Task: estimate the r²SCAN, averaged at 300 K result for orthorhombic NaHf$_2$N$_3$ [Cmcm, orthorhombic].
Answer: mean hole mass 0.354 mₑ

Q: What does r²SCAN+rVV10, averaged at 300 K give for hexagonal SiAs [P6$_3$/mmc, hexagonal]?
A: The mean hole mass is 0.339 mₑ.

Q: What does a calculation of effective masses (r²SCAN on HSE06+D3's structure, without spin-orbit coupling) give for orthorhombic GaSeBr [Pnnm, orthorhombic]?
A: The mean hole mass is 1.27 mₑ, the density-of-states mass of the electrons is 0.30 mₑ, the electron mass in the lightest direction is 0.21 mₑ, the electron mass in the heaviest direction is 0.44 mₑ, the electrons' distance to the next band at their edge is 0.66 eV and the density-of-states mass of the holes is 2.69 mₑ.

Q: What does a calculation of effective masses (r²SCAN on HSE06's structure, without spin-orbit coupling) give for CuGa2Si2As5 [C2]?
A: The mean hole mass is 0.43 mₑ, the density-of-states mass of the electrons is 0.27 mₑ, the electron mass in the lightest direction is 0.16 mₑ, the electron mass in the heaviest direction is 0.21 mₑ, the electrons' distance to the next band at their edge is 0.22 eV and the density-of-states mass of the holes is 0.90 mₑ.

Task: estimate the r²SCAN+D4, averaged at 300 K result for tetragonal Cd$_6$Se$_5$Br$_2$ [I-4m2, tetragonal].
Answer: mean hole mass 1.03 mₑ

Task: estimate the a calculation of effective masses (r²SCAN on HSE06's structure, without spin-orbit coupling) result for NaTlO [R-3m].
Answer: mean hole mass 2.16 mₑ, density-of-states mass of the electrons 0.30 mₑ, electron mass in the lightest direction 0.24 mₑ, electron mass in the heaviest direction 0.35 mₑ, electrons' distance to the next band at their edge 3.49 eV and density-of-states mass of the holes 12.41 mₑ

Q: What does a calculation of effective masses (r²SCAN on HSE06's structure, without spin-orbit coupling) give for tetragonal CuGaGe$_2$P$_4$ [I-4, tetragonal]?
A: The mean hole mass is 0.37 mₑ, the density-of-states mass of the electrons is 0.34 mₑ, the electron mass in the lightest direction is 0.21 mₑ, the electron mass in the heaviest direction is 0.22 mₑ, the electrons' distance to the next band at their edge is 0.52 eV and the density-of-states mass of the holes is 0.79 mₑ.

Task: estimate the r²SCAN, averaged at 300 K result for rhombohedral GaSi$_3$P [R3m, rhombohedral].
Answer: mean hole mass 0.38 mₑ

Q: What does r²SCAN+rVV10, averaged at 300 K give for half-Heusler YNiBi [F-43m]?
A: The mean hole mass is 0.28 mₑ.
Experimentally, it has a hole mass of 0.4 m_e (powder, 300 K, density-of-states mass from Seebeck and Hall data).

Task: estimate the r²SCAN+rVV10, averaged at 300 K result for SrMg2N2 [P63/mmc].
Answer: mean hole mass 1.28 mₑ

Q: What does r²SCAN+rVV10, averaged at 300 K give for tetragonal BiOBr?
A: The mean hole mass is 1.18 mₑ.

Q: What does r²SCAN+rVV10, averaged at 300 K give for monoclinic Li$_2$HfO$_3$ [C2/m, monoclinic]?
A: The mean hole mass is 2.08 mₑ.

Task: estimate the r²SCAN+rVV10, averaged at 300 K result for tetragonal SrSnN$_2$ [I-42d, tetragonal].
Answer: mean hole mass 0.92 mₑ

Task: estimate the r²SCAN, averaged at 300 K result for alpha-LiFeO2-type LiInO$_2$.
Answer: mean hole mass 1.32 mₑ

Task: estimate the r²SCAN, averaged at 300 K result for ZnBe2N2 [I4/mmm].
Answer: mean hole mass 1.08 mₑ

Task: estimate the r²SCAN+rVV10, averaged at 300 K result for orthorhombic TlI$_3$ [Pnma, orthorhombic].
Answer: mean hole mass 1.19 mₑ

Q: What does a calculation of effective masses (r²SCAN on HSE06's structure, without spin-orbit coupling) give for rhombohedral CaIn$_2$SnO$_6$ [R3, rhombohedral]?
A: The mean hole mass is 3.66 mₑ, the density-of-states mass of the electrons is 0.26 mₑ, the electron mass in the lightest direction is 0.27 mₑ, the electron mass in the heaviest direction is 0.28 mₑ, the electrons' distance to the next band at their edge is 4.05 eV and the density-of-states mass of the holes is 6.59 mₑ.

Task: estimate the r²SCAN, averaged at 300 K result for tetragonal AsLi₂RbS₄ [I4̄2m].
Answer: mean hole mass 2.64 mₑ

Q: What does r²SCAN, averaged at 300 K give for cubic double perovskite Sr2CdWO6 [Fm-3m]?
A: The mean hole mass is 0.72 mₑ.

Task: estimate the a calculation of effective masses (r²SCAN on HSE06's structure, without spin-orbit coupling) result for Dion–Jacobson layered perovskite CsLaNb$_2$O$_7$.
Answer: mean hole mass 3.06 mₑ, density-of-states mass of the electrons 1.37 mₑ, electron mass in the lightest direction 0.38 mₑ, electrons' distance to the next band at their edge 0.05 eV, density-of-states mass of the holes 6.05 mₑ and hole mass in the lightest direction 2.05 mₑ

Task: estimate the r²SCAN, averaged at 300 K result for rhombohedral Ga$_3$AlO$_6$ [R3, rhombohedral].
Answer: mean hole mass 2.10 mₑ

Q: What does r²SCAN+rVV10, averaged at 300 K give for monoclinic C$_{10}$H$_8$ [P2$_1$/c, monoclinic]?
A: The mean hole mass is 3.57 mₑ.

Q: What does r²SCAN+rVV10, averaged at 300 K give for orthorhombic Hg$_3$CdAs$_2$I$_2$ [Pmc2$_1$, orthorhombic]?
A: The mean hole mass is 0.64 mₑ.

Task: estimate the r²SCAN+rVV10, averaged at 300 K result for orthorhombic Zn$_2$Al$_3$Sb$_3$Se$_2$ [Imm2, orthorhombic].
Answer: mean hole mass 0.30 mₑ

Q: What does r²SCAN+rVV10, averaged at 300 K give for LiScPdSn [F-43m]?
A: The mean hole mass is 0.37 mₑ.

Task: estimate the r²SCAN+rVV10, averaged at 300 K result for orthorhombic Sr$_2$Pb [Pnma, orthorhombic].
Answer: mean hole mass 0.26 mₑ

Q: What does r²SCAN+rVV10, averaged at 300 K give for tetragonal YBi$_3$O$_2$S$_4$ [P4mm, tetragonal]?
A: The mean hole mass is 0.27 mₑ.

Q: What does a calculation of effective masses (r²SCAN on HSE06's structure, without spin-orbit coupling) give for orthorhombic Rb$_2$AgPdCl$_5$ [Cmmm, orthorhombic]?
A: The mean hole mass is 2.64 mₑ, the density-of-states mass of the electrons is 5.14 mₑ, the electron mass in the lightest direction is 0.75 mₑ, the electrons' distance to the next band at their edge is 3.35 eV, the density-of-states mass of the holes is 8.35 mₑ and the hole mass in the lightest direction is 0.89 mₑ.

Task: estimate the a calculation of effective masses (r²SCAN on HSE06's structure, without spin-orbit coupling) result for Cd6PdO8 [Fm-3m].
Answer: mean hole mass 1.15 mₑ, density-of-states mass of the electrons 0.23 mₑ, electron mass in the lightest direction 0.23 mₑ, electron mass in the heaviest direction 0.23 mₑ, electrons' distance to the next band at their edge 2.10 eV and density-of-states mass of the holes 2.34 mₑ

Task: estimate the r²SCAN+rVV10, averaged at 300 K result for spinel MgSc$_2$Te$_4$.
Answer: mean hole mass 0.57 mₑ

Task: estimate the r²SCAN+rVV10, averaged at 300 K result for trigonal Mg$_2$SbI [P-3m1, trigonal].
Answer: mean hole mass 0.853 mₑ

Q: What does r²SCAN, averaged at 300 K give for cubic ZnTe [F-43m, cubic]?
A: The mean hole mass is 0.50 mₑ.
In experiments on it, the hole mass is 0.6 m_e (zincblende).